DFT results

[PBE] ordered Sn0.25Si0.75O2 (C2, monoclinic): ΔE_f = -2.4 eV/atom
[PET-MAD-S 1.6 (machine-learned potential)] ordered Ga0.5Al0.5Sb (Cm, monoclinic), +4.5% shear, axes [100] and [010]: strain energy per atom = 3.906 meV/atom, shear stress component = 0.990 GPa
[PET-OMat-S (machine-learned potential)] MnCoPdNi (Pmmm): compression modulus = 134 GPa
[RPBE+D3] ordered In0.5Al0.5Sb (Pmn2_1, orthorhombic): calculated minimum direct band gap = 0.402 eV
[LDA] AlNbO6Pb2 (P4/mmm, tetragonal), +1% (001) biaxial strain: length of lattice vector a = 3.954 Å, lattice parameter c = 7.677 Å, mass density = 8.720 g cm⁻³, average distance from each atom to its closest neighbor = 2.069 Å, distance from aluminum to the closest atom in its first coordination shell = 1.882 Å, maximum first-shell bond length around aluminum = 1.977 Å
[PBE] HfRuTi2O8 (P422): ΔE_f = -2.4 eV/atom
[PBEsol] Pb4S2SeTe (Cmmm), -2% uniaxial strain along [010]: volume = 28 Å³/atom
[PBEsol] O6RuSr2Ti (P4/mmm, tetragonal), +2.4% (001) biaxial strain (remark: doubtful): spin polarization near the Fermi level = 9.77 %, maximum site-projected spin moment = 0.233 μ_B
[PBEsol] AuGa4 (Ccce, orthorhombic): average DOS within approximately ±0.4 eV of the Fermi level = 0.349 states/eV per atom
[GFN1-xTB (tight binding)] Sn (P6_3/mmc, hexagonal), +1.6% (11-20) biaxial strain: volume = 35 Å³/atom; vs measured: unstrained Sn (I41/amd): volume = 27.05 Å³/atom (diffraction)
[PET-OMAD-S (machine-learned potential)] rock-salt ZnO (Fm-3m), +1.5% biaxial strain in the (001) plane: volume = 10 Å³/atom; vs measured: unstrained ZnO (P63mc): volume = 11.90 Å³/atom (298 K, diffraction)
[rev-vdW-DF2] GeS4Sb2, two-dimensional crystal (remark: doubtful): ionization potential (IP) = 6.4 eV
[GW (G0W0 from PBE)] cubic O3SrTi (Pm-3m, cubic): calculated E_g = 3.2 eV; vs measured: band gap = 3.2 eV (powder, photoelectrochemical photocurrent spectrum)
[PBE+D3(BJ)] MoS8TaW2 (P-6m2, hexagonal), -0.5% (0001) biaxial strain: average DOS within approximately ±0.4 eV of the Fermi level = 0.174 states/eV per atom, strain energy per atom = 0.961 meV/atom, half-trace of the in-plane stress tensor (compression negative) = -1.474 GPa
[PBEsol] InAl2N3 (P63mc), +1.12% shear strain between [1-100] and [0001]: strain energy per atom = 0.337 meV/atom, shear stress component = 0.796 GPa
[PBE] CuMnSb (I-4m2, tetragonal), ε_[110] = -1%, uniaxial: length of lattice vector a = 4.307 Å, lattice parameter c = 6.083 Å, mass density = 7.073 g cm⁻³, average distance from each atom to its closest neighbor = 2.636 Å, distance from antimony to the closest atom in its first coordination shell = 2.636 Å, maximum first-shell bond length around antimony = 2.636 Å
[PBE+D3(BJ)] Te2Zr (P-3m1, trigonal): volume = 28 Å³/atom
[PBE] Ti4NbN5 (R-3m), +1.5% uniaxial strain along [11-20]: average DOS within approximately ±0.2 eV of the Fermi level = 0.422 states/eV per atom, strain energy per atom = 2.778 meV/atom, uniaxial stress (tension positive) = 5.944 GPa
[HSE06@PBE] Ga5InN6 (R3, rhombohedral), +0.8% (11-20) biaxial strain: calculated minimum direct band gap = 2.204 eV
[PBEsol] Mo4Nb2NiW (P4/mmm, tetragonal), +1.5% (001) biaxial strain: calculated E_g = 0.0 eV
[PET-MAD-S 1.6 (machine-learned potential)] InLiSe2 (P3m1, trigonal): arithmetic mean of the Voigt and Reuss shear moduli = 13.29 GPa, polycrystalline Young's modulus (Hill) = 34.84 GPa, C11 = 59.98 GPa, C12 = 28.80 GPa, C13 = 15.02 GPa, C33 = 45.10 GPa
[LDA] PbSe, two-dimensional crystal: ionization potential (IP) = 4.6 eV
[SevenNet-0 (machine-learned potential)] Mg6Se7Zn (R-3m, rhombohedral): ΔE_f = -1.1 eV/atom
[PBEsol] CaCu5-type LaCo5 (P6/mmm), at 6 GPa: ΔV/V = -3.683 %